First-principles data

perovskite SrMoO3 [Pm-3m, cubic], (2 1 1) slab by r2SCAN -> electron work function 3.69 eV
Ti2MnAl [Pmma, orthorhombic], (1 0 0) slab, NSP calculation by r2SCAN -> electron work function 4.25 eV
Bi2Se [P-3m1, trigonal], (0001) slab by r2SCAN+rVV10 -> electron work function 4.97 eV
Ni2Si [P-3m1, trigonal], (01-11) slab, NSP calculation by r2SCAN -> electron work function 4.98 eV; vs observed: Ni2Si (Pnma): work function = 4.94 eV
ZnO [Cmmm], (100) surface by r2SCAN -> electron work function 4.70 eV; vs observed: ZnO (P63mc): work function = 4.4 eV ((100) face, 100 K, photoemission)
AcNiC2 [P4/nmm], (111) surface, no spin by r2SCAN -> electron work function 2.26 eV
W3Ni2N [P4_132, cubic], (1 0 0) slab, NSP calculation by r2SCAN -> electron work function 4.47 eV
Pt4Al [I4/m], (130) surface by r2SCAN -> electron work function 5.19 eV
V5Mn2Ru [P4/mmm], (201) surface by r2SCAN -> electron work function 4.08 eV
RaNbO3 [P6_3/mmc, hexagonal], (10-12) slab by r2SCAN+rVV10 -> electron work function 2.32 eV
Na3PtAg2Sn3 [Pnma, orthorhombic], (0 1 0) slab by r2SCAN -> electron work function 3.70 eV
CaRh2Si2 [I4/mmm], (105) surface by r2SCAN -> electron work function 3.37 eV
Hf3Ge [P4_2/n, tetragonal], (1 1 1) slab by r2SCAN -> electron work function 3.99 eV
Zr5Pt2In4 [Pbam, orthorhombic], (3 1 0) slab by r2SCAN -> electron work function 4.13 eV
ScHfTaNbC4 [P2/m, monoclinic], (1 1 1) slab by r2SCAN -> electron work function 3.70 eV
IrPt3Si2 [P-4m2, tetragonal], (2 1 0) slab by PBEsol -> electron work function 5.15 eV
La3Sb3N [C2/m], (131) surface by r2SCAN+rVV10 -> electron work function 3.51 eV
Hf3GaN [Cmcm, orthorhombic], (0 1 1) slab by r2SCAN -> electron work function 3.74 eV
YSi3 [Cmcm, orthorhombic], (0 1 0) slab by r2SCAN+rVV10 -> electron work function 5.22 eV
BeB2 [Cmcm, orthorhombic], (0 1 0) slab by r2SCAN -> electron work function 3.88 eV
Ti2MoTe2S4 [P2_1/m, monoclinic], (0 0 1) slab by r2SCAN+rVV10 -> electron work function 5.80 eV
Y4Sb3O [P4/nmm, tetragonal], (1 1 1) slab by r2SCAN -> electron work function 3.53 eV
BaCuGa [C2/m, monoclinic], (1 0 0) slab by r2SCAN -> electron work function 3.30 eV
Sc3Ni2Ga9 [Immm, orthorhombic], (0 0 1) slab, NSP calculation by r2SCAN -> electron work function 3.90 eV
Ti5Ge4 [Pnma, orthorhombic], (1 2 1) slab by r2SCAN -> electron work function 4.35 eV
MoPt2-type VPt2 [Immm], (010) surface by r2SCAN -> electron work function 5.10 eV
Ta3C2 [R-3m], (01-15) surface by r2SCAN -> electron work function 4.01 eV
VRh4Cu3 [C2/m, monoclinic], (1 1 -1) slab by r2SCAN -> electron work function 4.85 eV
ZrNi4Si2 [P42/mnm], (201) surface, no spin by r2SCAN -> electron work function 4.52 eV
HgIn2Te2 [P21/m], (012) surface by r2SCAN+rVV10 -> electron work function 4.51 eV
CaAl3 [Cmcm], (001) surface by r2SCAN -> electron work function 3.98 eV
Hg [P6/mmm, hexagonal], (0001) slab by r2SCAN -> electron work function 4.19 eV; vs observed: Hg (solid, R-3m): work function = 4.43 eV (polycrystal, 173 K)